First-principles data

Formula, Space group, System, Method, Remark, Theoretical smallest valence-to-conduction band gap at the same k-point [eV], measured
orthorhombic GaB3N2P2, #44, "biaxial ε∥ = +0.8%, (010) plane", PBE0, -, 3.198, -
tetragonal K4HF3, #123, -, PBE0@PBE, -, 6.271, -
tetragonal Y3In2AlN6, #99, -, BLYP, -, 0.461, -
tetragonal NaGaTe2, #140, -, PBE, doubtful: the gap is so narrow that the bands may be crossed or inverted, 0.264, -
tetragonal HfZrO4, #115, P = 3 GPa, GW (G0W0 from LDA), -, 6.181, -
cubic perovskite SrHfO3, -, -, WC, -, 4.004, "SrHfO3 (Pnma): band gap = 6.1 eV (film, spectroscopic ellipsometry)"
BaCdOSe, Pm, on the lattice of BaHgOSe, HSE06, -, 1.236, -
diamond cubic Si, Fd-3m, -, PW91, -, 2.576, smallest direct gap = 3.4 eV (300 K)
PbGeCS, P3m1, -1.5% biaxial strain in the (0001) plane, PBE+D3, doubtful: the gap is so narrow that the bands may be crossed or inverted, 0.094, -
alpha-CsSnI3, -, -, HSE06, -, 0.847, -
rhombohedral Ge4Si, #166, -, r²SCAN, -, 0.659, "Si0.2Ge0.8 (hexagonal (lonsdaleite, 2H) random alloy, P63/mmc): band gap = 0.57 eV (nanostructure, 4 K, photoluminescence)"
ScInO3, R3c, -, LDA, -, 2.850, -
monoclinic AlB3N4, #6, -, HSE06@PBE, -, 4.972, -
cubic Hf3N4, #220, -, PBE0, -, 3.689, "Hf3N4 (cubic (c-Hf3N4), I-43d): band gap = 1.8 eV"
orthorhombic InB3N2P2, #25, -, r2SCAN0, -, 2.131, -
Cu4CdZnSn2S8, P-42m, -, HSE06, -, 1.142, -
rhombohedral CsAsF6, #148, in the CsSbF6 lattice, HSE06@PBE, -, 8.134, -
monoclinic WAs2O7, #14, -, r²SCAN, -, 3.102, -
orthorhombic RuAsP, #31, -1.5% axial strain in the [001] direction, HSE06, -, 1.479, -
vacancy-ordered double perovskite Cs2SnI6, -, "biaxial ε∥ = -1%, (001) plane", r²SCAN, -, 0.377, -
orthorhombic-I HfO2, -, "biaxial ε∥ = +0.8%, (100) plane", HSE06@PBE, -, 5.843, unstrained HfO2 (phase not stated): smallest direct gap = 5.9 eV
orthorhombic ScPb2TaO6, #38, -1% axial strain in the [001] direction, PBEsol0, -, 4.452, -
monoclinic Sn2Ge2SeTe3, #6, "biaxial ε∥ = -0.5%, (001) plane", PBE0@PBE, -, 1.479, -
rhombohedral LiNO3, #167, +2.25% axial strain in the [11-20] direction, HSE06@PBE, -, 5.540, -